{"formula": "MoHfLi2O4", "sg": "I-4m2, no. 119", "xc": "r2SCAN meta-GGA", "mean atomic volume [Å^3/atom]": 9.6}
{"formula": "Rb2ScInCl6", "sg": "Fm-3m", "xc": "r²SCAN+rVV10", "density [g/cm³]": 2.84, "formation energy with respect to competing phases [meV/atom]": 72, "E_coh [eV atom⁻¹]": 3.76}
{"formula": "VTiNaO4", "sg": "P21/m, no. 11", "xc": "r2SCAN meta-GGA", "density [g/cm³]": 3.62, "formation energy with respect to competing phases [meV/atom]": 18, "E_coh [eV atom⁻¹]": 5.92}
{"formula": "UO3", "sg": "P2/m, no. 10", "xc": "r2SCAN meta-GGA", "calculated smallest direct gap [eV]": 2.16, "measured": "UO3 (P21): band gap 2.17 eV (experimental value quoted from Idriss)"}
{"formula": "BaAuF7", "sg": "P-1", "xc": "r2SCAN meta-GGA", "density [g/cm³]": 5.89, "formation energy with respect to competing phases [meV/atom]": -49, "E_coh [eV atom⁻¹]": 3.46}
{"formula": "PdCuCsF5", "sg": "Imma, no. 74", "xc": "r2SCAN meta-GGA", "largest atom-resolved magnetic moment [Bohr magnetons]": 0.76, "magnetisation μ_0M [T]": 0.00, "energetic preference for ferromagnetism over the lowest-lying alternative ordering [meV per magnetic atom]": -28}
{"formula": "Sc2Co5O12", "sg": "P-1, no. 2", "xc": "DFT (PBE)", "largest atom-resolved magnetic moment [Bohr magnetons]": 0.46, "magnetisation μ_0M [T]": 0.00, "magnitude of the spin polarisation P at the Fermi energy [%]": 0.0, "energetic preference for ferromagnetism over the lowest-lying alternative ordering [meV per magnetic atom]": -1}
{"formula": "Sc3Ni2B2N3", "sg": "I4/mmm, no. 139", "xc": "r2SCAN meta-GGA", "shear modulus of elasticity [GPa]": 125, "modulus of elasticity [GPa]": 314}
{"formula": "CrMn4Se5", "sg": "C2221, no. 20", "xc": "r2SCAN meta-GGA", "total magnetic moment per atom [μ_B/atom]": 0.00}
{"formula": "Cr2Li9N7", "sg": "C2, no. 5", "xc": "r2SCAN meta-GGA", "calculated smallest direct gap [eV]": 1.94}
{"formula": "MnBO3", "sg": "Pnma", "xc": "r²SCAN+U", "mean atomic volume [Å^3/atom]": 9.3}
{"formula": "Zr2Ta3B3N2", "sg": "Cmcm", "xc": "DFT (PBE)", "calculated band gap [eV]": 0.00}